First-principles data

Formula & Space group & Case & Theory & Remark & Result & lab value \\
\hline
HfZrSi2 & Pmc21 & (010) surface, 15.9 Å film & PW91 & - & density of states N(E) averaged over approximately EF ± 0.2 eV 0.577 states/eV per atom & - \\
B19 TiPt & Pmma & neutral Pt vacancy, 32-atom cell, Ti-rich & PET-OMAD-S (machine-learned potential) & - & E_form 1.4 eV & - \\
WMoN (100) surface & I-4m2 & d_slab = 6.3 Å & PBE & - & WF 4.0 eV & - \\
SnSSe & P63mc & two-dimensional structure, thickness of 4 layers & HSE06@PBE & - & calculated bandgap energy 1.1 eV & SnSSe (alloy, P-3m1): band gap 1.59 eV (nanostructure, diffuse reflectance) \\
HfTiTe10 & Amm2 & - & PBE & - & density of states N(E) averaged over approximately EF ± 0.4 eV 0.183 states/eV per atom & - \\
MgPb2SSe2 & P-3m1 & H_{i}^{0}, 24-atom cell, chemical potentials of the pure elements & r²SCAN & doubtful & E_form 1.9 eV & - \\
baddeleyite-type titania & P21/c & - & MACE-MPA-0+D3(BJ) (machine-learned potential) & - & cell volume per atom 10 Å³/atom & volume 8.68 Å³/atom (diffraction) \\
1T-tin(IV) selenide & P-3m1 & two-dimensional structure, 1-layer slab & PBE+D3(BJ) & - & directionally averaged hole effective mass (harmonic mean) 0.363 m_0 & - \\
Pt10AuAlP2 & Pmmm & - & PBE & - & a 3.910 angstrom; lattice parameter b 7.088 angstrom; c lattice constant 7.901 angstrom & - \\
GaInO3 & R3c & - & PBE & - & cell volume per atom 12 Å³/atom & GaInO3 (P63/mmc): volume 11.42 Å³/atom (diffraction) \\
ThPt2 & Fd-3m & neutral Pt vacancy, 24-atom cell, Pt-rich & PBEsol & - & E_form 2.8 eV & - \\
Al3InSb3As & R3m & - & r2SCANh & doubtful: it includes the strain energy of another functional's geometry & enthalpy of mixing ΔH_mix from the P-43m end members In4Sb3As and Al4Sb3As 5.568 meV/atom & - \\
Nb2O5 & P21/m & - & PBE+D3(BJ) & doubtful & directionally averaged hole effective mass (harmonic mean) 3.719 m_0 & - \\
In2SeS & R3m & sheet, 4 layers & PBE+D3 & - & calculated bandgap energy 0.7 eV & - \\
Sb2SeTe2 & Pm & two-dimensional structure, thickness of 2 layers & GLLB-SC & - & calculated min. direct gap 0.728 eV & bulk Sb2SeTe2 (alloy, R-3m): band gap 0.38 eV (4.2 K, infrared transmission) \\
VN (vanadium mononitride) & F-43m & (110) facet, d_slab = 10.8 Å & PBE & - & WF 4.6 eV & VN (Fm-3m): work function 3.56 eV \\
LaNiAlSb & Pmn21 & - & SevenNet-l3i5 (machine-learned potential) & without LO-TO splitting & ω_max(Γ) 332 1/cm & - \\
L12 Fe3Pd (111) surface & - & d_slab = 8.6 Å & MEAM (force field) & - & specific surface energy 2.0 J m⁻² & - \\
CrB-type strontium monosilicide & - & - & PBE+rVV10L & doubtful & Fermi-surface average of vF 3.588 10⁵ m/s & - \\
AlAsN2O & Cc & (010) surface, 11.6 Å film & r2SCAN+D3(BJ)-ATM & - & E_vac − E_CBM 4.0 eV & - \\
Al2AsN (010) surface & Cm & d_slab = 3.6 Å & LDA & doubtful: it includes the strain energy of another functional's geometry & specific surface energy 0.5 J m⁻² & - \\
HfTaNb2N4 & P3m1 & Ta_{Nb}^{0} (site 1 of 2), supercell of 32 atoms & r²SCAN & - & mean outward displacement of first-shell atoms from the defect site -0.016 angstrom; maximum change in position of a host atom 0.017 angstrom & - \\
SnSi5C6 & P3m1 & neutral Si interstitial, 48-atom cell & r²SCAN & - & total spin moment per cell 1.996 μ_B; largest single-site spin moment (m_max) 0.475 μ_B & - \\
goethite (HFeO2) & Pnma & - & PBE & - & a 10.02 angstrom; lattice parameter b 3.016 angstrom; c lattice constant 4.654 angstrom & a = 9.956, b = 3.021, c = 4.608 Å (295 K, on the paper's own axes) \\
GeSb2Te4 (GST124) & R3m & two-dimensional structure, 1-layer slab & SevenNet-0 (machine-learned potential) & doubtful: it includes the strain energy of another functional's geometry & formation energy from the elements -0.1 eV atom⁻¹ & - \\
NbMoSe2Te2 & P-6m2 & vanadium at the niobium position, doped with 25% vanadium & r2SCAN+rVV10 & doubtful & density of states N(E) averaged over approximately EF ± 0.4 eV 0.316 states/eV per atom; spin polarisation of the electronic states near the Fermi level -12.71 % & - \\
NiAl2 & P-3m1 & Cd_{Al}, doped with 12.5% cadmium & r²SCAN & - & density of states N(E) averaged over approximately EF ± 0.4 eV 0.420 states/eV per atom & - \\
MoSe2 (molybdenum diselenide) & - & two-dimensional structure & HSE06@PBE & - & calculated bandgap energy 1.9 eV & - \\
Cs3KCl4 & Pm-3m & - & PBE & - & cell volume per atom 42 Å³/atom & - \\
GeSnO4 (001) surface & P21/c & d_slab = 5.1 Å & PBE & - & mean distance to the closest neighbouring atom 1.858 angstrom; separation of the film's two opposite outermost atomic planes 4.375 angstrom; separation of the closest pair of atoms 1.781 angstrom & - \\
AlBP2 & P3m1 & - & r²SCAN & - & a 3.508 angstrom; c lattice constant 17.94 angstrom & - \\
WMoGeSi3 (010) surface & Amm2 & d_slab = 6.8 Å & PBEsol & - & WF 4.4 eV & - \\